DFT results

Zr2CaBaO6 (P4/mmm, #123) (initialized in form 1 of P4/mmm) was studied in DFT (PBEsol), where its lattice constant a equals 5.865 Å, its c-axis lattice parameter equals 4.142 Å, its crystal density equals 5.311 g/cm3, its ⟨dNN⟩ equals 2.242 Å and its shortest interatomic distance involving Zr equals 2.071 Å.
Within DFT (PBEsol), ZnSc2Si (P4/mmm, #123) is found to have a mean density of states in a window of roughly ±0.2 eV centred on EF of 0.679 states/eV per atom and an average Fermi velocity of 2.914 10⁵ m/s.
Within SevenNet-0 (machine-learned potential), Sc2O2Te (I4/mmm) is found to have a lowest zone-center optical phonon frequency (negative if imaginary) of 43.98 cm^-1.
Within PBE0@PBE, an ultrathin sheet of InS is found to have a computed bandgap of 3.46 eV.
Ba2SrZr3O9 (Pmm2) was studied in rigid-ion Morse (force field) (remark: doubtful), where its bulk modulus B equals 181 GPa.
HfTiO4 (P-421m) (+1% uniaxial strain along [100]) was studied in PW91 (remark: doubtful), where its conduction-band effective mass equals 3.31 m_e.
In the lab, unstrained Nb3Sb (Pm-3n) shows a volume of 18.19 Å³/atom (diffraction). Within DFT (PBEsol), Nb3Sb (Pm-3n, #223) ((111)-plane biaxial strain: -2%) is found to have a cell volume per atom of 17.6 Å³ per atom.
In the lab, FeGaO3 (Pna21) at ambient pressure shows a band gap of 2.7 eV (approximate value, photocatalyst sample). Within hybrid DFT (HSE06), FeGaO3 (R32) (at 4 GPa) is found to have a computed bandgap of 3.81 eV.
Experiment gives SnBaO3 (Pm-3m) a volume of 13.87 Å³/atom (diffraction). cubic SnBaO3 (Pm-3m, #221) was studied in BLYP, where its cell volume per atom equals 15.3 Å³ per atom.
Within r²SCAN+rVV10, MgGe2ZrO5 (P3m1, #156) ((0001)-plane biaxial strain: +1.5%) is found to have a direction-averaged hole mass mh (harmonic mean) of 4.001 m_e, a strain energy of 5.598 meV/atom and a half-trace of the in-plane stress tensor (compression negative) of 3.896 GPa.
Within PET-OMat-S (machine-learned potential), Ta3Ti3C4Si2 (P3m1, #156) ((0001)-plane biaxial strain: +0.8%) is found to have a strain energy of 1.715 meV/atom and a half-trace of the in-plane stress tensor (compression negative) of 2.698 GPa.
hexagonal close-packed Y (P = 6 GPa) was studied in DFT (PBE), where its mean density of states in a window of roughly ±0.2 eV centred on EF equals 1.866 states/eV per atom.
Mo3P (I-42m) (-1.6% uniaxial strain along [100]) was studied in MACE-MPA-0 (machine-learned potential), where its strain energy equals 1.700 meV/atom and its σ_uniaxial (tensile > 0) equals -2.441 GPa.
Within DFT-LDA, Sc2O2Se (I4/mmm, #139) is found to have a bulk modulus B of 116 GPa.
Zn2SiO4 (I-42d, #122) was studied in mBJ, where its conduction-band effective mass equals 0.43 m_e.
Within HSE06@PBE, BiNaO2 (C2/c, #15) (+0.75% [001] uniaxial strain) is found to have a computed Eg^dir of 1.938 eV.
Ge4C (C2/m, #12) was studied in DFT-LDA, where its computed bandgap equals 0.00 eV.
Within DFT (PBE), Sc3InN4 (P-6m2, #187) is found to have a lattice constant a of 3.744 Å, a c-axis lattice parameter of 9.217 Å, a crystal density of 4.537 g/cm3, a ⟨dNN⟩ of 2.162 Å, a shortest N–X distance (X in the first shell) of 2.162 Å and a maximum distance from N to its first-shell neighbors of 2.406 Å.
Within DFT-LDA, Ga2AgFe (Amm2, #38) is found to have a net spin moment of 0.55 μ_B/atom.
Within DFT (PBEsol), Ti2NbHfO8 (Cmm2, #35) is found to have a net spin moment of 0.07 μ_B/atom.
alpha-AlTi3C2 (-3% biaxial strain in (0001), no Poisson relaxation) was studied in DFT (r2SCAN) (remark: doubtful: the average over energy may be far from the value at the Fermi level itself, and can even change the other way), where its mean density of states in a window of roughly ±0.4 eV centred on EF equals 0.306 states/eV per atom.
GeSi5 (P3m1, #156) (P = 3 GPa) was studied in DFT (PBE), where its lattice constant a equals 3.856 Å, its c-axis lattice parameter equals 18.85 Å, its crystal density equals 2.916 g/cm3, its ⟨dNN⟩ equals 2.348 Å, its shortest Ge–X distance (X in the first shell) equals 2.373 Å and its maximum distance from Ge to its first-shell neighbors equals 2.395 Å.
Within DFT (PBEsol), Ir2Si (P63/mmc, #194) is found to have a cell volume per atom of 13.5 Å³ per atom.
Within DFT (PBE), TiNbN2 (P4/mmm) is found to have a cell volume per atom of 10.2 Å³ per atom.